With rVV10, we obtain for Ge2VAsS5 in P3m1 a net magnetic moment of 0.22 μB per atom. Calculations on SnPtS2Se2 in P3m1 (+2.25% shear strain between [11-20] and [0001]) with rev-vdW-DF2 yield an energy relative to the unstrained cell of 0.504 meV/atom and a shear stress of 0.314 GPa. Calculations on AgCuIn2 in Pmm2 (at 4 GPa) with DFT (PBEsol) yield a volume of 17.8 Å³ per atom. With DFT (PBE), we obtain for t-zirconium dioxide (remark: doubtful) a hole mass (harmonic mean over directions) of 1.477 m_e. With PBE+D3(BJ), we obtain for WMoP2Cl2 in P-6m2 a lattice constant a of 3.008 Å, a lattice constant c of 12.81 Å, a density of 6.824 g/cm³ and a mean distance to the nearest neighbour of 2.495 Å. With PBE+U+D4, we obtain for Cs2AuCuO2 in C2/m (remark: without LO-TO splitting) a highest zone-center phonon frequency of 557 cm⁻¹. Calculations on Li3AuBr4 in I4/mmm with PET-MAD-S 1.6 (machine-learned potential) (remark: without LO-TO splitting) yield a highest zone-center phonon frequency of 217 cm⁻¹. Calculations on InLiTe in Pnma with HSE06@PBE yield a theoretical band gap of 0.84 eV. Calculations on SnSi2C3 in P3m1 with vdW-DF2 (remark: doubtful: it includes the strain energy of another functional's geometry) yield a formation energy of 0.63 eV per atom. Calculations on NiAs-type chromium monotelluride in P6_3/mmc with DFT (PBEsol) yield a net magnetic moment of 1.70 μB per atom. Experimentally, it has a saturation moment per atom of 1.15 μB (NiAs-type hexagonal, 2 K, vibrating sample magnetometry). Calculations on HfSi2 (hafnium disilicide) in P6/mmm with optB88-vdW (remark: doubtful: it includes the strain energy of another functional's geometry) yield a formation energy of -0.04 eV per atom. Calculations on NaMnSb in P4/nmm (+1% uniaxial strain along [110]) with DFT (PBEsol) yield a volume of 23.1 Å³ per atom.